Computed values

TM run on magnesium zirconium carbide MgZr3C in Pm-3m, No. 221 finished: energy of formation = -0.40 eV per atom
r2SCAN+D3(BJ) run on GeBiTe2Se in C2, -0.5% biaxial strain in the (001) plane finished: volume = 32.1 Å³ per atom
BLYP run on zirconium scandium antimonide Zr3ScSb2 in P-4m2, No. 115 (remark: doubtful: it includes the strain energy of another functional's geometry) finished: energy of mixing from Sc2Sb and Zr2Sb in the P4/nmm structure = 53.82 meV/atom
rVV10 run on Ti3Sn2S5Se5 in P3m1, No. 156, under 2 GPa pressure (remark: without LO-TO splitting) finished: top optical phonon = 335 cm⁻¹
HSE run on PdTe2Se3 in Pm, No. 6 (remark: doubtful: the cell and its end members may not have kept one structure) finished: energy of mixing from PdTe5 and PdSe5 in the P2/m structure = -44.59 meV/atom
PET-MAD-S 1.6 (machine-learned potential) run on AlB4N5 in I-4, +4.5% biaxial strain in the (001) plane, other dimensions held finished: energy relative to the unstrained cell = 60.34 meV/atom, mean in-plane stress, positive in tension = 29.22 GPa
r²SCAN run on ScRhNiZn in F-43m finished: density of states within about 0.2 eV of the Fermi level = 0.515 states/eV per atom, mean Fermi velocity = 3.447 10⁵ m/s
PET-OMAD-S (machine-learned potential) run on AgV2Ga4 intermetallic in I4/mmm, No. 139 finished: lowest optical phonon at the zone centre (negative if imaginary) = -43.00 cm⁻¹
PET-MAD-S 1.6 (machine-learned potential) run on wurtzite zinc oxide in P63mc, No. 186, -0.8% isotropic strain within the (10-10) plane finished: volume = 11.7 Å³ per atom [expt.: unstrained ZnO (P63mc): volume 11.90 Å³/atom (293 K, diffraction)]
HSE run on yttrium lutetium aluminum oxide Y2LuAlO in P4/mmm, No. 123, under 15 GPa pressure finished: density of states within about 0.2 eV of the Fermi level = 0.433 states/eV per atom
PET-MAD-S 1.6+D3(BJ) (machine-learned potential) run on Ag2HgSiS2Se2 in Fmm2, No. 42 finished: shear modulus (Hill average) = 13.70 GPa, Young's modulus (Hill average) = 38.03 GPa, Poisson's ratio (Hill average) = 0.388, longitudinal speed of sound in a polycrystal = 3.578 km/s, transverse speed of sound in a polycrystal = 1.532 km/s, elastic Debye temperature = 179.5 K
OFR2 run on delta-Sb2Te, +1.5% isotropic strain within the (10-10) plane finished: density of states within about 0.2 eV of the Fermi level = 0.070 states/eV per atom